1. trigonal GaAlAs2 [P3m1], (0001) biaxial strain, ε = -1.6%: GGA-PBEsol volume 22.4 Å3/atom
2. tetragonal Zn5S4Te [I-4m2], (001) biaxial strain, ε = -1.5%: Stillinger-Weber (force field) total energy per atom referenced to zero strain 3.867 meV atom⁻¹, average in-plane stress (tensile positive) -1.854 GPa
3. WO3 [P4/nmm], +1.5% biaxial strain in the (001) plane, other dimensions held: LDA (remark: doubtful) hole effective mass (harmonic mean over directions) 1.722 mₑ
4. rhombohedral MgZnSe2 [R3m], +3% [0001] uniaxial strain: GGA-PBEsol total energy per atom referenced to zero strain 5.135 meV atom⁻¹, uniaxial stress (tension positive) 2.346 GPa
5. Ga2BP3 [Imm2]: GGA-PBEsol frequency of the lowest Γ-point optical mode (negative values denote imaginary frequencies) 104.0 cm-1
6. wurtzite GaN [P63mc]: GFN1-xTB (tight binding) volume 13.0 Å3/atom [experiment: volume = 11.52 Å³/atom (diffraction)]
7. orthorhombic SrNiO2 [Cmcm], NSP calculation: GGA-PBEsol (remark: doubtful) density of states N(E) averaged over approximately EF ± 0.4 eV 0.460 states/eV per atom
8. orthorhombic Ru2IrNi [Pmm2], uniaxial [100] strain of +1.5%, laterally clamped: AM05 computed Eg 0.00 eV
9. tetragonal aluminum phosphate [I-4]: GGA-PBEsol isotropic shear modulus μ (Hill approximation) 21.21 GPa, VRH Young's modulus 46.17 GPa, elastic stiffness constant C11 64.32 GPa, elastic stiffness constant C12 -28.46 GPa, elastic stiffness constant C13 12.24 GPa [experiment: AlPO4 (α-quartz type, P3121): shear modulus = 33.02 GPa (298 K, Hill average from single-crystal constants, ultrasonic pulse)]
10. trigonal TiWC [P3m1]: r²SCAN density of states N(E) averaged over approximately EF ± 0.2 eV 0.249 states/eV per atom, mean Fermi speed 2.351 10⁵ m/s
11. NaBiS2 [R-3m], at 4.5 GPa: PBE+D3 elastic stiffness constant C33 78.64 GPa, elastic stiffness constant C44 43.36 GPa
12. N-phase sodium niobate, (0001) biaxial strain, ε = +0.8%: PET-OMat-S (machine-learned potential) volume 12.7 Å3/atom [experiment: unstrained NaNbO3 (R3c): volume = 11.93 Å³/atom (84 K, diffraction)]
13. trigonal Sc4Mn7Al [P-3m1], -1% [11-20] uniaxial strain: r²SCAN density of states N(E) averaged over approximately EF ± 0.4 eV 1.019 states/eV per atom, total energy per atom referenced to zero strain 0.697 meV atom⁻¹, uniaxial stress (tension positive) -1.537 GPa
14. tetragonal Ba2SnTiO6 [P4/mmm], +0.5% [100] uniaxial strain: GGA-PBE volume 14.1 Å3/atom
15. hexagonal Pd6SnGeSi [P-6]: r²SCAN (remark: doubtful: it includes the strain energy of another functional's geometry) formation energy -0.58 eV per atom
16. rhombohedral Zn2SnGeO6 [R3], under an applied pressure of 4 GPa: HSE06 computed Eg 3.84 eV
17. α-germanium nitride: GGA-PBEsol volume 12.4 Å3/atom
18. orthorhombic ZrHfSe4 [Cmmm]: PET-OMAD-S (machine-learned potential) volume 25.5 Å3/atom
19. trigonal VSeTe [P-3m1], constrained to the MoSeTe lattice: optB88-vdW net magnetic moment μ 0.30 μ_B/atom
20. orthorhombic InAl2Sb2As [Imm2]: LDA formation energy -0.18 eV per atom
21. hexagonal NiPdCu2In2 [P-6m2]: PET-OMat-S (machine-learned potential) frequency of the lowest Γ-point optical mode (negative values denote imaginary frequencies) -43.59 cm-1
22. hexagonal NbMoPt6 [P-6m2], +2% [0001] uniaxial strain: r²SCAN mean transverse strain ε_trans -0.536 %
23. trigonal Y2Sc3BN6 [P3m1]: revPBE density of states N(E) averaged over approximately EF ± 0.4 eV 0.031 states/eV per atom
24. monoclinic TaSi3C2Ge2 [Pm]: GGA-PBE formation energy 0.10 eV per atom